Calculated properties

Compound, Space group, Case, lab value, Functional, Remark, Theoretical band gap [eV]
Ti5MnRh4(110) surface, "P4/mmm, #123", t_film = 8.4 Å, -, DFT-PBEsol, -, 0.0
Ca3RuFe2O9, "P-3m1, #164", -, -, HSEsol, -, 0.0
Mg8PdAu2(001) surface, "Immm, #71", t_film = 6.2 Å, -, DFT-PBEsol, -, 0.0
scandium polonide (ScPo), "P6_3/mmc, #194", "(11-20) facet, t_film = 8.0 Å", -, hybrid DFT (HSE06), -, 0.3
MgScS2, R-3m, "(11-20) surface, 10.8 Å film", -, hybrid DFT (HSE06), -, 0.0
Cs2MgCrH6, "P-3m1, #164", -, -, hybrid DFT (HSE06), -, 2.0
Fe2Co3, R-3m, "(0001) surface, 10.1 Å film", -, PBEsol+DMFT, not the ground state, 0.0
AuIn8, "I4/mmm, #139", -, -, hybrid DFT (HSE06), -, 0.0
ZrSn2Se6, "R-3, #148", -, -, DFT (LDA), -, 0.0
TaRuAu, I4mm, -, -, HSEsol, -, 0.3
CaPd2GaGe, P4/nmm, -, -, hybrid DFT (HSE06), -, 0.0
Pb4SnSTe4(010) surface, "Cm, #8", t_film = 6.9 Å, -, HSE03, -, 0.5
Ta4RhSn, "I422, #97", -, -, HSEsol+SOC, -, 0.0
Ba4GaFeSe2, "Pm, #6", -, -, SOGGA, -, 0.0
In2Ga3As2Sb3, Imm2, -, -, HISS, -, 0.6
La8Ag2Al, C2/m, "(110) surface, 9.8 Å film", -, r2SCAN-L, -, 0.0
PtPd2Cu(010) surface, "Cmcm, #63", t_film = 7.7 Å, -, DFT-PBEsol, -, 0.0
platinum (Pt), -, "(311) facet, t_film = 7.1 Å", "bulk Pt (Fm-3m): band gap = 0 eV (a metal, no gap)", DFT (r2SCAN), -, 0.0
SrTi3O7, P21/m, -, -, evGW0@PBEsol, -, 5.0
Ag2CdGeSe3Te, Cm, -, -, WC, -, 0.0
V2CdBr6, "C2/m, #12", -, -, HSE06+D3, not the ground state, 3.2
ordered Ba0.5Sr0.5, -, "(10-10) thin film, about 11 Å thick, with europium in place of the outermost barium", -, hybrid DFT (HSE06), -, 0.0
KPrO2, "R-3m, #166", -, -, hybrid DFT (HSE06), -, 0.0
Rb2BaSn2Se4(100) surface, "C2/m, #12", t_film = 8.1 Å, -, DFT-PBEsol, -, 1.5